Computed values

BGaInP₃ in P3m1, -2% uniaxial strain along [0001] by r²SCAN+D3(BJ) → elastic strain energy 5.033 meV per atom, σ (uniaxial, tension positive) -4.179 GPa
AgMo₃ in Cmmm by DFT-PBEsol → transverse acoustic velocity v_T in polycrystalline form 2.301 km/s, θ_D from the mean sound velocity 309.5 K
CuPdSc₂ in Fm-3m by sX-LDA → calculated band gap E_g 0.00 eV
As₅BGa₃In in R3m by optPBE-vdW → electronic DOS in a window of about ±0.2 eV centered on the Fermi energy 0.031 states/eV per atom
CGe2Si5 in P3m1, +2.25% shear strain between [11-20] and [1-100] by DFT-PBEsol → wavenumber of the lowest-lying optical phonon at the Brillouin zone centre (negative if imaginary) 68.35 cm⁻¹
AlPdPt₂ in Fmmm by DFT-PBEsol → bulk modulus B 227 GPa
CoNi2IrAl4 in Pmmm by optB88-vdW → calculated band gap E_g 0.00 eV
delafossite AlCuO₂ in R-3m, -2% uniaxial strain along [0001] by DFT-HSE06 → calculated band gap E_g 3.70 eV
MgNi₅ in Cmmm by DFT (LDA) → magnetization M 0.31 Bohr magnetons per atom
MgHgZn2Se4 in P-4m2, -1.5% biaxial strain in the (001) plane by DFT-HSE06 → calculated minimum direct band gap 1.655 eV, elastic strain energy 2.218 meV per atom, ⟨σ_∥⟩ (tension positive) -0.944 GPa
MgCdSi2P4 in I-4, +1.2% biaxial strain in the (001) plane by DFT-r2SCAN → calculated band gap E_g 1.62 eV
Ag₂H₆Sn in P-3m1 by DFT-HSE06 (remark: doubtful: it relaxed to a cell whose proportions differ from the given one's by over 8%) → electronic DOS in a window of about ±0.2 eV centered on the Fermi energy 0.054 states/eV per atom, elastic stiffness c11 23.25 GPa, elastic stiffness c12 70.71 GPa, elastic stiffness c13 1.47 GPa, elastic stiffness c33 6.27 GPa, elastic stiffness c44 -1.36 GPa
Pd₂Ti in I4/mmm by MACE-MPA-0 (machine-learned potential) → volume per atom 15.7 Å^3/atom
BeS₄Zn₃ in P-4m2 by DFT-r2SCAN → theoretical density 3.799 g/cm^3, mean nearest-neighbor separation 2.261 Å, unit cell dimension a 3.706 Å, c-axis length 10.61 Å, mean bond length between the Be site and its 4 nearest neighbours 2.168 Å
MgPd₃Pt₂ in P-3m1 by GAM → bulk modulus B 131 GPa
Ag₂Li₂O₄Zr in C2/m by DFT-r2SCAN → calculated band gap E_g 1.32 eV
Cu2Al2Se3Te in C2 by OFR2 → volume per atom 22.6 Å^3/atom
AgAu₃NiSn in R3m by DFT-HSE06 → formation enthalpy 0.09 eV atom⁻¹
Ti2WMoS2Se6 in Pmm2, -2% biaxial strain in the (010) plane by HISS+SOC → calculated band gap E_g 0.00 eV
L12 CoNi₃ in Pm-3m by SOGGA → electronic DOS in a window of about ±0.2 eV centered on the Fermi energy 1.506 states/eV per atom, average Fermi velocity 2.213 10⁵ m/s, spin polarization around the Fermi energy -78.94 %, highest spin moment of any atom 1.672 μ_B [observed: CoNi3 (alloy, Fm-3m): ordered moment 1.9 μB (for Co, neutron diffuse scattering)]
BaInIrZn in R3m by r²SCAN+rVV10 (remark: doubtful: it includes the strain energy of another functional's geometry) → formation enthalpy -0.35 eV atom⁻¹
Hf4CN2 in I4/mmm by SG4 → volume per atom 13.2 Å^3/atom
CuFe₃ in P6₃/mmc by DFT-PBEsol → wavenumber of the lowest-lying optical phonon at the Brillouin zone centre (negative if imaginary) 141.9 cm⁻¹
SiGe4C in P3m1 by DFT-HSE06 → volume per atom 18.7 Å^3/atom
ordered MgBiS₂Br₀.₅Cl₀.₅ in Cm by DFT-HSE06 → calculated minimum direct band gap 3.232 eV, harmonic mean of the directional hole effective masses 1.344 m0, arithmetic mean of the Voigt and Reuss shear moduli 23.26 GPa, Young's modulus (Voigt–Reuss–Hill average) 57.11 GPa, isotropic Poisson ratio (VRH) 0.228, polycrystalline P-wave velocity 3.637 km/s
α-quartz O₂Si in P3₂21, +2% biaxial strain in the (0001) plane by SCAN+rVV10 → elastic strain energy 2.120 meV per atom, ⟨σ_∥⟩ (tension positive) 1.740 GPa
LiO₆P₂Ru in R3 by r²SCAN+SOC → highest spin moment of any atom 0.781 μ_B, maximum on-site orbital magnetic moment (absolute value) 0.005 μ_B
MgZn2WN4 in I-42m by DFT-HSE06 → calculated minimum direct band gap 3.599 eV
BaSSe₂ in P-42₁m by PET-OMat-S (machine-learned potential) → formation enthalpy -0.99 eV atom⁻¹
Gd2S3-type O₃Sc₂ by HSE06+BSE → refractive index at 589 nm including excitonic effects 2.256 [observed: O3Sc2 (cubic, Ia-3): refractive index 1.9943 (at 589 nm)]
AlBN2 in Pm, at 2.5 GPa by HSE03 → calculated band gap E_g 2.40 eV
Ca₂OS in R-3m by DFT (LDA) → θ_D from the mean sound velocity 544.6 K